DFT results

- KFeMo<sub>2</sub>O<sub>8</sub> (No. 164), (10-10)-oriented surface, thickness t = 9.8 Å: HSE06 (remark: doubtful: two programs disagree under PBEsol) net magnetic moment 0.42 μB per atom
- TaMnRuGa (No. 216), (110)-oriented surface, thickness t = 6.4 Å: PBEsol net magnetic moment 0.52 μB per atom
- Ni<sub>6</sub>AgCu (No. 2): r2SCAN+rVV10 net magnetic moment 0.49 μB per atom
- Mn<sub>3</sub>Sn<sub>2</sub>, thin film exposing the (10-11) face, ≈9 Å thick, Sn → Pb substitution at the outermost Sn sites: HSE06 (remark: doubtful: the result may owe much to the strain of another method's geometry) net magnetic moment 2.10 μB per atom
- CoPt<sub>2</sub>Ni<sub>3</sub> (No. 8), (010)-oriented surface, thickness t = 7.9 Å: LDA net magnetic moment 0.81 μB per atom
- GdF3 (Pnma): N12 net magnetic moment 1.75 μB per atom [measured: saturation moment per atom = 1.75 μB (powder, 2 K, VSM magnetometry)]
- TiMn<sub>2</sub>Ga<sub>5</sub> (No. 139), (100)-oriented surface, thickness t = 3.8 Å: PBEsol+SOC net magnetic moment 0.75 μB per atom
- HfRuFeGa (No. 216), (110)-oriented surface, thickness t = 4.3 Å: PBEsol net magnetic moment 0.43 μB per atom